TiCuSi2 in P4/nmm by PBEsol → lowest zone-center optical phonon frequency (negative if imaginary) 148.1 cm^-1
rhombohedral CdMgO$_{2}$ in R3m by r2SCAN → formation enthalpy -1.99 eV per atom
TiAuZn2 in P4/mmm by PBEsol → bulk modulus B 131 GPa
TaNiSi in F-43m, +2% biaxial strain in the (001) plane by PBEsol → (ρλ)_ab 9.401 10⁻¹⁶ Ω m², c-axis resistivity–mean free path product 9.274 10⁻¹⁶ Ω m², ΔE vs. the undeformed cell 10.48 meV per atom, average in-plane stress (σ$_{xx}$ + σ$_{yy}$)/2 (tensile > 0) 5.644 GPa
trigonal RhBaPO$_{6}$ in P312 by HSE06 → maximum atom-resolved spin moment 1.011 μ_B
trigonal In$_{3}$CuCo in P3m1, +3% biaxial strain in the (11-20) plane, other dimensions held by LDA → mean density of states in a window of roughly ±0.2 eV centred on E$_{F}$ 0.407 states/eV per atom
orthorhombic Cr$_{2}$MnMo$_{3}$V$_{6}$ in Cmmm, +1.2% uniaxial strain along [010] by r2SCAN → atomic volume 13.2 Å³ per atom
BaPtWO6 in P312 by PBEsol → bulk modulus B 97 GPa
tetragonal GaAg$_{3}$Eu in I4mm by PBEsol+SOC → magnetic moment per atom 1.41 μ_B/atom
orthorhombic Pt$_{3}$ZrSc$_{2}$ in Immm by AM05 (remark: doubtful: it includes the strain energy of another functional's geometry) → formation enthalpy -1.10 eV per atom
monoclinic CuYSe$_{2}$ in C2/m by PBEsol (remark: doubtful) → ε$_{s}$ 16.5
tetragonal ZnNi$_{2}$Sc$_{3}$ in P4/mmm, +2.4% biaxial strain in the (100) plane, other dimensions held by BLYP → calculated E$_{gap}$ 0.00 eV
tetragonal bismuth oxyselenide (Bi$_{2}$O$_{2}$Se) in I4/mmm by PBEsol → crystal density 9.636 g/cm^3, mean NN distance 2.503 angstrom, unit-cell edge length a 3.874 angstrom, c 12.15 angstrom, Se-site bond length averaged over the 20 nearest neighbours 3.521 angstrom [lab value: a = 3.88, c = 12.16 Å (tetragonal layered)]
tetragonal GeP in I4mm by r2SCAN → atomic volume 17.8 Å³ per atom [lab value: GeP (C2/m): volume 20.75 Å³/atom (90 K, diffraction)]
trigonal AlIn$_{3}$As$_{2}$Sb$_{2}$ in P3m1, -1% uniaxial strain along [0001] by GAM (remark: without LO-TO splitting) → maximum zone-center phonon frequency (no LO-TO splitting) 313 cm^-1
Ga4AlN2As3 in R3m by PBEsol → stiffness matrix element C33 202.5 GPa, stiffness matrix element C44 40.46 GPa, Poisson's ratio (Hill) 0.296, estimated Vickers hardness (empirical correlation) 6.467 GPa, isotropic aggregate V$_{P}$ 5.306 km s⁻¹, polycrystalline transverse sound velocity 2.854 km s⁻¹
orthorhombic AlFe$_{2}$Zr$_{2}$ in Immm, -1.5% uniaxial strain along [100] by LDA → mean density of states in a window of roughly ±0.2 eV centred on E$_{F}$ 0.766 states/eV per atom
orthorhombic BeGePAs in I2$_{1}$2$_{1}$2$_{1}$ by PBEsol → calculated E$_{gap}$ 0.58 eV
CuF3 in C2/m, -2.4% biaxial strain in the (001) plane by r²SCAN+rVV10 → magnetic moment per atom 0.50 μ_B/atom
rhombohedral Y$_{2}$TeH$_{4}$ in R-3m by HSEsol → stiffness matrix element C13 30.51 GPa, stiffness matrix element C33 181.8 GPa, stiffness matrix element C44 49.82 GPa, Poisson's ratio (Hill) 0.203, isotropic aggregate V$_{P}$ 5.472 km s⁻¹, polycrystalline transverse sound velocity 3.340 km s⁻¹
tetragonal AgPdZr$_{4}$ in P4/mmm by PET-OMat-S (machine-learned potential) → atomic volume 20.9 Å³ per atom
triclinic Sn$_{3}$GeS$_{8}$ in P1 by PBEsol → ε$_{s}$ 12.5
monoclinic YLi$_{5}$O$_{4}$ in C2/m by r2SCAN → lowest zone-center optical phonon frequency (negative if imaginary) -101.3 cm^-1, relative permittivity ε$_{r}$ (electronic contribution, averaged over directions) 3.210, directionally averaged long-wavelength refractive index 1.792
triclinic SrB$_{2}$SiS$_{6}$ in P1, on the lattice of BaB2SiS6 by DSH → calculated minimum direct energy gap 4.588 eV